First-principles data

| compound | symmetry | case | method | remark | result | lab value |
|---|---|---|---|---|---|---|
| zinc scandium oxide (Zn3Sc2O6) | R3m | - | DFT (PBE) | - | directional harmonic mean hole mass ⟨1/m_h*⟩⁻¹ 1.096 m_0 | - |
| SiGe5N8 | Pm | - | DFT (PBE) | - | volume per atom 12.3 Å3/atom | - |
| HfGeSi2O8 | Immm | - | LAK | - | wavenumber of the lowest-lying optical phonon at the Brillouin zone centre (negative if imaginary) 75.43 cm⁻¹ | - |
| hafnium tungsten nitride (HfWN2) | P-6m2 | - | DFT (PBE) | - | Debye temperature from elastic constants 536.8 K | - |
| lithium lanthanum ruthenium oxide (LiLa2RuO6) | P2_1/c | (010) in-plane biaxial strain of -1.5% | TPSS | - | average electron effective mass 1.53 m_0 | - |
| MoReSSe3 | P3m1 | at 4 GPa | PBE+D3(BJ) | - | volume change -6.232 % | - |
| RuNiGeSi | Pmn2_1 | - | SevenNet-l3i5 (machine-learned potential) | - | compression modulus 179 GPa | - |
| ZnIn5 intermetallic | R32 | - | DFT (PBEsol) | - | DOS within ~0.2 eV of E_F 0.448 states/eV per atom | - |
| Co2GeSi | P2_1 | uniaxially strained by -1% along [001] | DFT (PBE) | - | DOS within ~0.4 eV of E_F 0.443 states/eV per atom; total energy per atom referenced to zero strain 0.875 meV atom⁻¹; tension-positive uniaxial stress -2.418 GPa | - |
| W2CoAl5 intermetallic | P4/mmm | uniaxially strained by +1% along [100] | DFT (PBEsol) | - | DOS within ~0.2 eV of E_F 0.432 states/eV per atom; spin polarization around the Fermi energy -54.27 %; maximum local spin moment 1.260 μB; total energy per atom referenced to zero strain 0.642 meV atom⁻¹; tension-positive uniaxial stress 1.456 GPa | - |
| hafnium zirconium nitride (Hf4Zr3N7) | R-3m | - | rev-vdW-DF2 | - | DOS within ~0.4 eV of E_F 0.305 states/eV per atom | - |
| zinc-blende InAs | F-43m | -2.4% biaxial strain in the (001) plane | GFN1-xTB (tight binding) | without LO-TO splitting | highest phonon wavenumber at q = 0 (without LO–TO splitting) 237 cm⁻¹ | unstrained InAs (F-43m): highest zone-centre phonon = 217 cm⁻¹ (at room temperature, by Raman scattering) |